DFT-PBEsol run on FeNi3 (space group I4/mmm, tetragonal) finished: density of states within about 0.2 eV of the Fermi energy = 0.827 states/eV per atom, electron spin polarization in an energy window around E_F = -61.65 %, highest spin moment of any atom = 2.780 μB [experimental value: FeNi3 (Pm-3m): ordered moment 2.97 μB (for Fe, neutron diffraction)]
r2SCAN+D3(BJ) run on TaSn2SSe5 (space group P3m1, trigonal), -1.5% (0001) biaxial strain finished: density of states within about 0.2 eV of the Fermi energy = 0.251 states/eV per atom, elastic strain energy = 5.463 meV per atom, mean in-plane normal stress in the tension-positive convention = -2.441 GPa
vdW-DF-cx run on Ba2SrIrS6 (space group Fm-3m) (remark: doubtful: a missing or small moment may come from starting with too little spin, or none) finished: density of states within about 0.2 eV of the Fermi energy = 1.343 states/eV per atom
mBEEF run on UFe4C4 (space group I4/m, tetragonal) finished: density of states within about 0.2 eV of the Fermi energy = 0.582 states/eV per atom, electron spin polarization in an energy window around E_F = 38.47 %, highest spin moment of any atom = 1.200 μB
r2SCAN+SOC run on A15 V3Al finished: density of states within about 0.2 eV of the Fermi energy = 1.819 states/eV per atom
DFT (LDA) run on carbon ditelluride (space group Cmce, orthorhombic), at 4 GPa finished: density of states within about 0.2 eV of the Fermi energy = 0.257 states/eV per atom, G_H = 15.27 GPa, VRH Young's modulus = 38.53 GPa
vdW-DF-cx run on Mn2Fe3In4 (space group P-3m1), at 12 GPa finished: density of states within about 0.2 eV of the Fermi energy = 0.628 states/eV per atom, electron spin polarization in an energy window around E_F = -22.45 %, highest spin moment of any atom = 2.949 μB
r2SCAN+rVV10 run on SnWSe4 (space group P2/m) finished: density of states within about 0.2 eV of the Fermi energy = 0.323 states/eV per atom